DFT results

Rb2AgNiF6 (space group Fm-3m) by r2SCAN => computed E_CBM − E_VBM over the mesh k-points only (may exceed the true Eg, taken as 0 if below 0.1 eV) 0.00 eV
Sn2Ge3Se3Te2 (space group R3m), +1.2% uniaxial strain along [010] by PET-OMAD-S (machine-learned potential) => strain energy 0.481 meV atom⁻¹, longitudinal stress in uniaxial tension (+) or compression (−) 0.501 GPa
NbW2 (space group Fmmm) by PBE => aggregate shear-wave velocity VS 2.677 km/s, Debye temperature ΘD from the average sound velocity 349.1 K
10H-SiC (space group P3m1), -2% uniaxial strain along [0001] by PBEsol => mean transverse normal strain 0.209 %
orthorhombic perovskite BaTiO3, at 9 GPa by PBEsol => computed smallest valence-to-conduction band gap at the same k-point 1.930 eV [measured: BaTiO3 (P4mm) at ambient pressure: smallest direct gap = 3.05 eV (298 K, optical absorption)]
ordered Sn0.5Si0.5O2 (space group P2_1), at 4.5 GPa by HSE06@PBE => computed bandgap 4.10 eV
K2AgMnF6 (space group Fm-3m) by PBEsol => volume per atom 15.3 Å³/atom
C14 Laves phase TiFe2 by PBEsol => DOS within ~0.4 eV of EF 1.301 states/eV per atom, spin polarization near the Fermi level -10.07 %, largest on-site spin moment 0.877 μ_B [measured: ordered moment = 1.4 μB (for Fe, the largest, on the 6h site, at 4 K)]
HfZrW2P4 (space group Pmm2), -0.75% biaxial strain in the (010) plane by r2SCAN => a 3.248 Å, cell length b 3.423 Å, c-axis lattice parameter 11.52 Å, density 9.869 g/cm^3, avg. NN distance rNN 2.497 Å, minimum first-shell distance around W 2.433 Å
Ge4S2SeTe (space group Pm), +2% biaxial strain in the (001) plane, other dimensions held by GLLB-SC => computed bandgap 1.39 eV
CdSn2ZnO4 (space group Imm2), at 6 GPa by r²SCAN+rVV10 => directional harmonic mean hole mass ⟨1/mh*⟩⁻¹ 0.345 mₑ
MgCdSn2O4 (space group Pm) by PBEsol => me* 0.53 mₑ
beta-InI3, -3% biaxial strain in the (001) plane by PET-MAD-S 1.6+D3(BJ) (machine-learned potential) => volume per atom 41.5 Å³/atom
CuZr (space group Cmcm), +3% uniaxial strain along [001], other dimensions held by PBEsol => DOS within ~0.2 eV of EF 0.990 states/eV per atom, mean Fermi velocity ⟨vF⟩ 2.298 10⁵ m/s, strain energy 8.664 meV atom⁻¹, longitudinal stress in uniaxial tension (+) or compression (−) 5.666 GPa
CuTe2Br, sheet by HSE06 => computed bandgap 1.89 eV
BiFeO3 (space group R3m) by PBE => ΔHf -1.21 eV per atom